First-principles data

Task: estimate the DD-r²SCANH with spin-orbit coupling result for TlLuW2O8 [C2/c].
Answer: calculated energy gap 4.6 eV

Q: What does an optimally tuned hybrid with spin-orbit coupling give for gallium germanium telluride [R-3m, #166]?
A: The calculated energy gap is 0.8 eV.

Task: estimate the HSE06 result for Ca3SrSe4 [P6_3mc, #186].
Answer: calculated energy gap 3.0 eV

Task: estimate the HSE06 result for SnNaP [R3m, #160].
Answer: calculated energy gap 1.2 eV
As measured, SnNaP (P63mc) has a band gap of 0.95 eV (powder, diffuse reflectance).

Q: What does HSE06 give for Zn2YNaS4 [P-3m1, #164]?
A: The calculated energy gap is 3.0 eV.

Q: What does HSE06 give for MoTe5O18 [Pc, #7]?
A: The calculated energy gap is 3.1 eV.

Task: estimate the G0W0 with spin-orbit coupling result for YSiTe3 [P-1].
Answer: calculated energy gap 2.4 eV

Q: What does vdW-DF3-opt2 give for Tl2Ge5S6 [P2_1/c, #14]?
A: The calculated energy gap is 0.7 eV.

Task: estimate the HSE06 result for GeSi2 [Imma, #74].
Answer: calculated energy gap 1.0 eV

Task: estimate the r2SCAN result for Nb2N3 [Pnma].
Answer: calculated energy gap 0.0 eV

Q: What does HSE06 give for MgCu12Ca3O16 [Fm-3, #202]?
A: The calculated energy gap is 2.3 eV.

Task: estimate the DD-r²SCANH with spin-orbit coupling result for Ba2IF3 [P4/nmm, #129].
Answer: calculated energy gap 6.5 eV